Simulation summary

SrPtAs (P6_3/mmc), ε = -3.6% along [1-100], all other strain components zero | PET-OMat-S (machine-learned potential) | E(ε) − E(0): 14.05 meV per atom | uniaxial stress (tension positive): -5.278 GPa
caesium hexafluorobismuthate (R-3) | MACE-MPA-0 (machine-learned potential) | mean atomic volume: 21 A^3/atom; vs observed: volume = 18.78 Å³/atom (diffraction)
LaMnRuSi2 (I-4m2) | PBEsol | lattice parameter a: 4.062 Å | lattice constant c: 10.36 Å | mass density: 6.818 g/cm^3 | mean nearest-neighbour (NN) spacing: 2.549 Å | shortest Si–neighbor distance in the first coordination shell: 2.397 Å | largest Si–ligand distance in the first coordination shell: 2.638 Å
Sr2NbZrO6 (P4/mmm) | PBEsol | mean atomic volume: 14 A^3/atom
CdTeMoO6 (P-42_1m), (001)-plane biaxial strain: -1.2% | PBE+D3(BJ) | mean atomic volume: 14 A^3/atom; vs observed: unstrained CdTeMoO6 (P-421m): volume = 14.07 Å³/atom (293 K, diffraction)
TaNbC2 (P-6), -2% biaxial strain in the (10-10) plane | PBEsol | lattice constant c: 5.886 Å | mass density: 10.46 g/cm^3 | mean nearest-neighbour (NN) spacing: 2.139 Å | shortest Nb–neighbor distance in the first coordination shell: 2.170 Å | largest Nb–ligand distance in the first coordination shell: 2.196 Å | relative change in the (10-10) interplanar spacing: 3.210 %
Au3Cu (Pm-3m), ε = +2% along [001], all other strain components zero | r2SCAN (remark: doubtful) | DOS near EF (about ±0.2 eV): 0.321 states/eV per atom
GeSiO4 (F-43m) | HSE06@PBE | computed Eg (direct): 6.203 eV
3R-MoS2 (R3m), at 6 GPa | GW (G0W0@PBE) | computed band gap: 0.8 eV
C15 TiCo2 (Fd-3m), ε = +3% along [001], all other strain components zero | optB88-vdW | Fermi-level density of states: 1.497 states/eV per atom
ordered W0.75Mo0.25Ge0.25Si1.75 (Amm2) | PBE | ΔEf: -0.3 eV atom⁻¹
ordered Mg0.5Cd0.5Ge0.5Si0.5O3 (R3) | MACE-MPA-0 (machine-learned potential) | ΔEf: -2.2 eV atom⁻¹
BaAl2HfO6 (P4/mmm) | PBEsol | hole effective mass (harmonic mean over directions): 1.952 mₑ
CoCuAl2 (Cmme) | r2SCAN | DOS near EF (about ±0.2 eV): 0.104 states/eV per atom
In3GaN4 (Pm), +3% uniaxial strain along [010], other dimensions held | PBEsol | E(ε) − E(0): 8.757 meV per atom | uniaxial stress (tension positive): 6.388 GPa
ZrHfN2 (P4/mmm) | PBEsol | mean atomic volume: 12 A^3/atom
Sn2STe (Cm) | r2SCAN | mean atomic volume: 29 A^3/atom
cubic SrTiO3 (Pm-3m), +0.5% biaxial strain in the (001) plane | rigid-ion Morse (force field) | mean atomic volume: 12 A^3/atom; vs observed: unstrained SrTiO3 (Pm-3m): volume = 11.85 Å³/atom (diffraction)
Au2AgInSn4 (P2/m) | LAK (remark: doubtful: it includes the strain energy of another functional's geometry) | ΔEf: 0.1 eV atom⁻¹
Cd2MgZnSe4 (P2221) | SCAN | computed Eg (direct): 1.665 eV
Ti2WC2Si (P6_3mc) | PET-MAD-S 1.6 (machine-learned potential) | G_VRH: 118.8 GPa | E_Hill: 296.1 GPa | C11: 315.2 GPa | C12: 109.4 GPa | C13: 147.7 GPa | C33: 310.4 GPa
CdInS2Cl (P2/m) | LDA (remark: doubtful) | ε∞ (isotropic average): 7.076 | direction-averaged n(0): 2.660
HfZr2NbN4 (R3m), +0.75% [0001] uniaxial strain | PBEsol | DOS near EF (about ±0.2 eV): 0.367 states/eV per atom | E(ε) − E(0): 0.624 meV per atom | uniaxial stress (tension positive): 2.369 GPa
Mn3Co2Ni (P4/mmm) | SevenNet-l3i5 (machine-learned potential) | C44: 121.1 GPa